Simulation summary

BeCu2 (space group #139) was studied in SCAN+rVV10, where its energy of formation equals -0.14 eV/atom.
Within GW (G0W0 from PBEsol), magnesium cyanamide (space group #194) is found to have a calculated smallest direct gap of 6.244 eV.
zircon-type scandium phosphate (space group #141) was studied in DD-RSH-CAM, where its calculated band gap equals 8.86 eV. When ScPO4 (I41/amd) is measured, the band gap is 7.2 eV.
gamma-germanium telluride (space group #62) ((001) plane strained biaxially by +3%, remaining dimensions unchanged) was studied in rVV10, where its lowest optical phonon at the zone centre (negative if imaginary) equals 18.79 cm⁻¹.
NiIn2 (space group Fm-3m) (+1% biaxial strain in the (001) plane) was studied in SevenNet-l3i5 (machine-learned potential), where its volume equals 20.5 Å³/atom.
2H-SnS2 (space group P-3m1) (-0.8% biaxial strain in the (10-10) plane) was studied in DFT-LDA, where its energy relative to the unstrained cell equals 0.955 meV/atom and its mean in-plane stress, positive in tension equals -0.749 GPa.
Ca2ZnSnN (space group #123) was studied in r2SCAN+D3(BJ), where its density of states within about 0.2 eV of the Fermi level equals 0.322 states/eV per atom.
Within r²SCAN, BaCaAuP (space group #216) is found to have a volume of 26.9 Å³/atom.
Cs3TaS2Se2 (space group #42) ((001) biaxial strain, ε = +1%) was studied in HSE, where its calculated band gap equals 3.40 eV.
Within HSE, ZrAuZn4 (space group #191) is found to have a volume of 16.3 Å³/atom.
Within r²SCAN, HfV3C2N2 (space group #156) is found to have an energy of formation of -0.75 eV/atom.
Ca6PtAg (space group #38) ([010] axis strained uniaxially by +2.25%) was studied in r2SCAN+SOC, where its density of states within about 0.2 eV of the Fermi level equals 0.678 states/eV per atom, its energy relative to the unstrained cell equals 1.270 meV/atom and its uniaxial stress, positive in tension equals 0.599 GPa.
Hf3PbO8 (space group #71) ((001) biaxial strain, ε = -1%) was studied in r²SCAN, where its static permittivity equals 22.8.
Within GGA-PBEsol, CaLaMg4 (space group #44) (in the CaLaIn4 lattice) (remark: without LO-TO splitting) is found to have a top optical phonon of 286 cm-1.
Fe6Ga2C (space group P4/mmm) was studied in HSE, where its energy of formation equals 0.01 eV/atom.
Within PET-OMat-S (machine-learned potential), Li2TaNbO6 (space group #38) is found to have a volume of 14.4 Å³/atom.
L12 Al3Y (space group Pm-3m) was studied in GGA-PBEsol, where its lowest optical phonon at the zone centre (negative if imaginary) equals 181.4 cm⁻¹, its electron-phonon coupling constant λ equals 0.244 and its electrons' mean free path at 300 K equals 18.26 nm.
Within r2SCANh, RbLiCdO2 (space group C2/m) (+3% biaxial strain in the (001) plane, other dimensions held) is found to have a calculated smallest direct gap of 2.378 eV.
Zr5TiO3 (space group #157) was studied in SevenNet-0 (machine-learned potential), where its bulk modulus equals 201 GPa.
CaTi2Ir2 (space group #139) was studied in HSE, where its calculated band gap equals 0.00 eV.
PbBr2 (space group Fm-3m) was studied in HSE, where its volume equals 33.4 Å³/atom. As measured, PbBr2 (Pnma) has a volume of 30.32 Å³/atom (diffraction).
Within r²SCAN, Hf4RhIn (space group P4/mmm) (+2.4% biaxial strain in the (001) plane) is found to have a density of states within about 0.2 eV of the Fermi level of 0.587 states/eV per atom and a mean in-plane stress, positive in tension of 2.522 GPa.
Mg2Cd2HgSeTe4 (space group #8) ((010) plane strained biaxially by -3%, remaining dimensions unchanged) was studied in PET-MAD-S 1.6+D3(BJ) (machine-learned potential) (remark: without LO-TO splitting), where its top optical phonon equals 315 cm-1.
SrCaO4 (space group #5) was studied in DFT-LDA, where its elastic Debye temperature equals 457.6 K.
Within GGA-PBEsol, BSi2As (space group I-42d) (+0.75% biaxial strain in the (001) plane) is found to have a lowest optical phonon at the zone centre (negative if imaginary) of 143.4 cm⁻¹.
Within r²SCAN, trirutile MgBi2O6 ((001) biaxial strain, ε = +1%) (remark: without LO-TO splitting) is found to have a top optical phonon of 660 cm-1.
Li2Ga2SSe3 (space group #5) was studied in GGA-PBEsol (remark: without LO-TO splitting), where its top optical phonon equals 372 cm-1.
Within r2SCAN+D4, Au3Cu (space group #139) ((100) biaxial strain, ε = -1.2%) is found to have a density of states within about 0.2 eV of the Fermi level of 0.272 states/eV per atom, a mean Fermi velocity of 11.76 10⁵ m/s, an energy relative to the unstrained cell of 0.406 meV/atom and a mean in-plane stress, positive in tension of -0.592 GPa.
Within DFT-LDA, Mo2ZrS3Te3 (space group P3m1) (on the lattice of Hf2ZrS3Te3) is found to have a density of states within about 0.2 eV of the Fermi level of 0.803 states/eV per atom, a largest spin moment on one atom of 0.000 μB and a spin polarisation near the Fermi level of 36.57 %.
MnGa (space group #198) was studied in PET-OMat-S (machine-learned potential), where its lowest optical phonon at the zone centre (negative if imaginary) equals 86.59 cm⁻¹.
Within r²SCAN, Lu3Se2SF3 (space group #155) is found to have a mean electron mass of 0.32 m_e.
Within MACE-MPA-0 (machine-learned potential), SrCa3Hg2Ge2 (space group P-4m2) is found to have a volume of 26.9 Å³/atom.